Calculated properties

| Compound | Symmetry | System | Theory | Remark | Result | experiment |
|---|---|---|---|---|---|---|
| GaIr2Mn | P4/mmm | cell parameters taken from Ir2ZnGa | HSE06 | - | calculated energy band gap 0.00 eV | - |
| CaK2S4Sn2 | C2/m | (100)-plane biaxial strain: +2.4% | optB88-vdW | - | calculated minimum direct band gap 1.167 eV | - |
| As2GeHg2P2Sn | C2 | - | PET-MAD-S 1.6 (machine-learned potential) | - | cell volume per atom 25.4 Å^3/atom | - |
| Fe3Hf2Ru3Si3Zr | Imm2 | - | MACE-MPA-0 (machine-learned potential) | - | formation energy from the elements -0.55 eV per atom | - |
| BiIn2S6Sb | Pmn21 | - | PBEsol | without LO-TO splitting | top zone-centre optical mode 311 1/cm | - |
| NSn2Zn | P63/mmc | cell parameters taken from Ti2ZnN | CHGNet 0.3.0 (machine-learned potential) | - | frequency of the lowest Γ-point optical mode (negative values denote imaginary frequencies) 44.73 1/cm | - |
| Si2Sn | I-4m2 | (001)-plane biaxial strain: +1% | PBEsol | - | energy relative to the unstrained structure 1.659 meV per atom; average in-plane stress (σxx + σyy)/2 (tensile > 0) 1.153 GPa | - |
| Co2Sn3 | P-3m1 | on the lattice of Co2In3 | r2SCAN | - | mean distance to the closest neighbouring atom 2.657 Å; mean first-shell distance at the Sn site 2.859 Å | - |
| NScTi | P3m1 | - | r2SCAN-L | - | density of states within about 0.2 eV of the Fermi energy 0.792 states/eV per atom; avg. Fermi velocity vF 2.299 10⁵ m/s | - |
| AuBaMg | P4/nmm | - | HSE06 | - | B0 16 GPa | - |
| AgCNS | Pnnm | (001)-plane biaxial strain: -1.5% | PBEsol | without LO-TO splitting | top zone-centre optical mode 2142 1/cm | unstrained AgCNS (C2/c): highest zone-centre phonon = 2150 cm⁻¹ (powder, Raman) |
| SrYGa2 | Amm2 | on the lattice of SrCaGa2 | WC | - | density of states within about 0.2 eV of the Fermi energy 0.780 states/eV per atom; avg. Fermi velocity vF 3.138 10⁵ m/s | - |
| SSeW | R3m | pressure: 2 GPa | DD-RSH-CAM | - | calculated minimum direct band gap 2.258 eV | SSeW (alloy, P63/mmc): optical gap = 1.77 eV (1 layer, micro-photoluminescence peak) |
| Ag2SbSc | P4/mmm | - | PBEsol | - | θD from elastic constants 259.8 K | - |
| F6Li2Ti | P-31m | - | PET-MAD-S 1.6 (machine-learned potential) | - | B0 64 GPa | - |
| L12 Rh3Ti | - | +1.5% uniaxial deformation along [111] | HSE03 | - | calculated energy band gap 0.00 eV | unstrained Rh3Ti (Pm-3m): band gap = 0 eV (a metal, no gap) |
| wurtzite BP | P63mc | under uniaxial strain of -3.6% in the [0001] direction, other dimensions fixed | r2SCAN | without LO-TO splitting | top zone-centre optical mode 864 1/cm | unstrained BP (zinc blende, F-43m): highest zone-centre phonon = 794 cm⁻¹ (300 K, Raman scattering) |
| InLaO3 | P63/mmc | (0001)-plane biaxial strain: -2.4% | PET-OMat-S (machine-learned potential) | - | cell volume per atom 15.7 Å^3/atom | unstrained InLaO3 (Pnma): volume = 13.97 Å³/atom (295 K, diffraction) |
| InNi6V | P4/mmm | - | PBEsol | - | B0 206 GPa | - |
| Cd4S3SeTe2Zn2 | C2 | - | PBEsol | - | polycrystalline transverse sound velocity 1.811 km s⁻¹; θD from elastic constants 204.7 K | - |
| Bi2Li4Sr | R-3m | - | PBEsol | - | formation energy from the elements -0.69 eV per atom | - |
| Cd2Mg3S2Te3 | R3m | +1% biaxial strain in the (0001) plane | HSE06 | - | a 4.424 Å; c-axis lattice parameter 53.77 Å; crystal density 4.069 g cm⁻³; mean distance to the closest neighbouring atom 2.662 Å; shortest Te–neighbor distance in the first coordination shell 2.753 Å; longest Te–X distance (X = first-shell neighbor) 2.798 Å | - |
| In2SSnTe4 | P1 | - | PBEsol | - | B0 16 GPa | - |
| Ba4C2CuLiO10 | I-42m | - | HSE06 | - | calculated energy band gap 2.75 eV | - |